{"compound": "dicalcium stannate (Ca2SnO4)", "space_group": "Pbam", "method": "hybrid DFT (HSE06)", "magnetic moment [μB/atom]": 0.00}
{"compound": "Pd5InAl2", "space_group": "I4/mmm", "method": "DFT (r2SCAN)", "magnetic moment [μB/atom]": 0.00}
{"compound": "RuIr2", "space_group": "P-3m1", "method": "DFT (r2SCAN)", "magnetic moment [μB/atom]": 0.00}
{"compound": "Be8Cd7PbGe16P32", "space_group": "I-4", "method": "r2SCANh", "magnetic moment [μB/atom]": 0.00}
{"compound": "Sc2Ni3IrSi4", "space_group": "P4mm", "method": "DFT (r2SCAN)", "magnetic moment [μB/atom]": 0.00}
{"compound": "La2Ni2Zn", "space_group": "Immm", "method": "DFT-PBEsol", "magnetic moment [μB/atom]": 0.00}
{"compound": "Ba8Zn15SnO24", "space_group": "Fmm2", "method": "r2SCANh", "magnetic moment [μB/atom]": 0.00}
{"compound": "β-iron monoboride", "space_group": "Pnma", "method": "DFT (r2SCAN)", "magnetic moment [μB/atom]": 0.00, "expt.": "saturation moment per atom 0.55 μB (beta-FeB type, 4 K, magnetometry)"}